Benchmark for hexagonal RbNiF3

### Curie temperature
| source | value | notes |
|---|---|---|
| expt. | 139 K | 6H |
| expt. | 133 K | - |
| expt. | 145 K | - |
| r2SCAN+U | 106 K | calculated |

### Density
| source | value | notes |
|---|---|---|
| expt. | 4.742 g/cm³ | 6H, single crystal, X-ray density, X-ray diffraction |
| r2SCAN+U | 4.73 g/cm³ | calculated |

### Net moment
| source | value | notes |
|---|---|---|
| expt. | 0.152 μB | saturation moment per atom, 6H hexagonal perovskite, 4.2 K |
| expt. | 0.151 μB/atom | at 4.2 K, from the saturation magnetisation, on a single crystal |
| PBE+U | 0 μB/atom | calculated |
| r²SCAN | 0 μB/atom | calculated |
| r2SCAN+U | 0.134 μB/atom | calculated |

### Lattice constant c
| source | value | notes |
|---|---|---|
| expt. | 14.309 Å | 6H, powder, X-ray diffraction |
| PBE+U | 14.49 Å | calculated |

### Volume
| source | value | notes |
|---|---|---|
| expt. | 14.10 Å³/atom | diffraction |
| expt. | 14.09 Å³/atom | diffraction |
| r2SCAN+U | 14.12 Å³/atom | calculated |
| PBE+U | 14.68 Å³/atom | calculated |

### Debye temperature
| source | value | notes |
|---|---|---|
| expt. | 325 K | single crystal, calorimetric, low temperature, lattice part after subtracting calculated spin-wave specific heat, ac calorimetry |
| r2SCAN+U | 380 K | calculated |

### Curie-Weiss temperature
| source | value | notes |
|---|---|---|
| expt. | -130 K | - |
| expt. | -300 K | 6H, Curie-Weiss susceptibility fit |
| r2SCAN+U | -165 K | calculated |

### Lattice constant a
| source | value | notes |
|---|---|---|
| expt. | 5.84 Å | 6H, single crystal, X-ray diffraction |
| PBE+U | 5.924 Å | calculated |